Compound, Space group, System, lab value, Method, Remark, Result
BeZn2Te3, -, "(100) film, about 8 Å thick ({110} on the underlying cubic axes), with O for the outermost Te", -, DFT (PBEsol), -, calculated smallest direct gap 1.119 eV
orthorhombic YAu3, Pmmn, "Zn-for-Au substitution (Zn(Au)) (site 1 of 2), site fraction 1/24", -, PET-MAD-S 1.6 (machine-learned potential), -, substitution energy E_sub 0.30 eV
triclinic BiO2, P-1, "Cr-for-Bi substitution (Cr(Bi)) (6-fold site), site fraction 1/12", undoped BiO2 (C2/c): optical gap = 2.0 eV (at an unstated temperature), DFT (PBEsol), doubtful, calculated widest gap in the density of states around EF 0.641 eV
monoclinic ScNb2O6, P2_1/c, -, -, MS-PBEl, doubtful: it includes the strain energy of another functional's geometry, ΔEf -2.83 eV per atom
tetragonal HfFeGe, I4/mmm, -, -, mBEEF, -, N(E) within ~0.2 eV of EF 0.446 states/eV per atom; spin polarisation of the electronic states near the Fermi level 11.33 %; highest spin moment of any atom 1.967 μB
tetragonal Sr2Cu2CoO2S2(100) surface, I4/mmm, 7.6 Å thick, -, hybrid DFT (HSE06), doubtful, CBM depth below vacuum 2.83 eV
triclinic Cs4LiNi5S8, P1, intermediate pair configuration, -, DFT (r2SCAN), -, minimum Li–Li separation 7.913 angstrom
hexagonal Hf6Si2P(10-10) surface, P-62m, 18.6 Å thick, -, SOGGA, -, vacuum work function 3.92 eV
monoclinic NiCu5, C2/m, -, -, MEAM (force field), -, volume per atom 11.6 Å³/atom
NiCu2, P-3m1, "(0001) surface, 6.1 Å film", -, DFT (PBEsol), -, N(E) within ~0.2 eV of EF 0.699 states/eV per atom
cubic TiCu2Al, Fm-3m, "Ta-for-Cu substitution (Ta(Cu)), site fraction 1/16", -, rev-vdW-DF2, doubtful: it includes the strain energy of another functional's geometry, substitution energy E_sub 1.49 eV
orthorhombic MoRu6Al5(001) surface, Immm, 12.7 Å thick, -, DFT (r2SCAN), -, specific surface energy 2.42 J m⁻²